{"formula": "Mn3Fe2Co", "sg": "Pm, no. 6", "xc": "PBEsol", "mean atomic volume [Å3/atom]": 11}
{"formula": "hexagonal beta-CuCNS", "xc": "WC", "mean atomic volume [Å3/atom]": 17, "measured": "CuCNS (Pbca): volume 16.53 Å³/atom (diffraction)"}